DFT results

MgV2O4 (space group Cmcm) / HSE (remark: not the ground state; doubtful) / V/N 9.7 Å³ per atom [expt.: MgV2O4 (Fd-3m): volume 10.66 Å³/atom (diffraction)]
Y4O3 (space group I4/mmm) / r²SCAN / V/N 16.4 Å³ per atom
rhombohedral ordered Mg0.8Zn0.2S (space group R3m, No. 160) / GGA-PBEsol / V/N 21.8 Å³ per atom
tetragonal Ti2ZrSi2 (space group P4/mbm, No. 127), -2% strain applied along the [001] axis / GGA-PBEsol / V/N 15.7 Å³ per atom
cubic GaWBa2O6 (space group Fm-3m, No. 225) / DFT-LDA / V/N 12.5 Å³ per atom
rhombohedral CdMgZn2Ca2Ba (space group R3m, No. 160) / GGA-PBEsol / V/N 29.4 Å³ per atom
Ag2SiO3 (space group P212121), +1.5% biaxial strain in the (001) plane / r²SCAN / V/N 13.5 Å³ per atom [expt.: unstrained Ag2SiO3 (P212121): volume 13.35 Å³/atom (diffraction)]
tetragonal In6Co (space group P4/mmm, No. 123) / r²SCAN / V/N 23.1 Å³ per atom
rhombohedral Pd6S (space group R-3m, No. 166) / PET-OMat-S (machine-learned potential) / V/N 15.2 Å³ per atom
trigonal Ni5Rh4Ru (space group P3m1, No. 156), ε_biax = +0.75% in the (0001) plane / GGA-PBEsol / V/N 12.3 Å³ per atom
orthorhombic TaW (space group Cmme, No. 67) / SCAN / V/N 16.4 Å³ per atom
cubic Ni3Mo (space group Pm-3n, No. 223) / PET-OMat-S (machine-learned potential) / V/N 12.1 Å³ per atom [expt.: Ni3Mo (Pmmn): volume 11.90 Å³/atom (diffraction)]
trigonal Zn3Cd4MgS8 (space group P3m1, No. 156), -1.6% strain applied along the [0001] axis / MACE-MPA-0 (machine-learned potential) / V/N 23.4 Å³ per atom
tetragonal Nb5Se2 (space group I4/mmm, No. 139) / optB88-vdW / V/N 19.5 Å³ per atom
diamond cubic elemental tin / r²SCAN / V/N 35.4 Å³ per atom [expt.: volume 34.19 Å³/atom (diffraction)]
BaPtZn3 (space group Pm-3m) / r²SCAN / V/N 23.4 Å³ per atom
monoclinic Fe10Si (space group C2/m, No. 12), spin-restricted / r²SCAN (remark: doubtful: the cells may differ in a second way, such as a distortion that only some of them made, so their differences needn't come from the stated change) / V/N 10.3 Å³ per atom
rhombohedral In2ZnAg (space group R-3m, No. 166) / HSE / V/N 20.9 Å³ per atom
cubic FeHfBa2O6 (space group Fm-3m, No. 225) / CHGNet 0.3.0 (machine-learned potential) / V/N 14.1 Å³ per atom
tetragonal CdPt2Cr (space group P4/mmm, No. 123) / GGA-PBEsol / V/N 15.1 Å³ per atom
orthorhombic In2Au (space group Pnma, No. 62), ε_biax = -2% in the (001) plane / PET-MAD-S 1.6 (machine-learned potential) / V/N 22.1 Å³ per atom [expt.: unstrained In2Au (Fm-3m): volume 22.91 Å³/atom (diffraction)]
cubic PbCaTl2Br6 (space group Fm-3m, No. 225) / GGA-PBEsol / V/N 37.1 Å³ per atom
orthorhombic NaFeF3 (sodium iron trifluoride) (space group Cmcm, No. 63), -1% strain applied along the [010] axis / DFT-LDA / V/N 10.7 Å³ per atom [expt.: unstrained NaFeF3 (Cmcm): volume 11.95 Å³/atom (300 K, diffraction)]
tetragonal Bi2AlSr (space group P4/mmm, No. 123) / GGA-PBEsol / V/N 28.4 Å³ per atom
tetragonal ordered SrTe0.25Se0.75 (space group P4/mmm, No. 123) / r²SCAN / V/N 32.7 Å³ per atom
hexagonal Ga2Lu (space group P6/mmm, No. 191) / HSE / V/N 19.1 Å³ per atom
monoclinic HfZnLaAs3 (space group P21/m, No. 11), +1.2% strain applied along the [001] axis / GGA-PBEsol / V/N 22.1 Å³ per atom
AgScInAl (space group Pmmm) / r²SCAN / V/N 19.3 Å³ per atom
rhombohedral Na6BaP (space group R-3m, No. 166) / GGA-PBEsol / V/N 39.4 Å³ per atom
monoclinic C4H2N4S4 (space group C2/c, No. 15), P = 1.5 GPa / r²SCAN+D3(BJ)-ATM / V/N 13.2 Å³ per atom [expt.: C4H2N4S4 (C2/c) at ambient pressure: volume 15.05 Å³/atom (291 K, diffraction)]
monoclinic TaP2BiO10 (space group Cm, No. 8), P = 8 GPa / SevenNet-0 (machine-learned potential) / V/N 10.7 Å³ per atom
6H-zinc(II) sulfide, -1.5% strain applied along the [11-20] axis / GGA-PBEsol / V/N 19.1 Å³ per atom [expt.: unstrained ZnS (8-layer polytype, P63mc): volume 19.71 Å³/atom (diffraction)]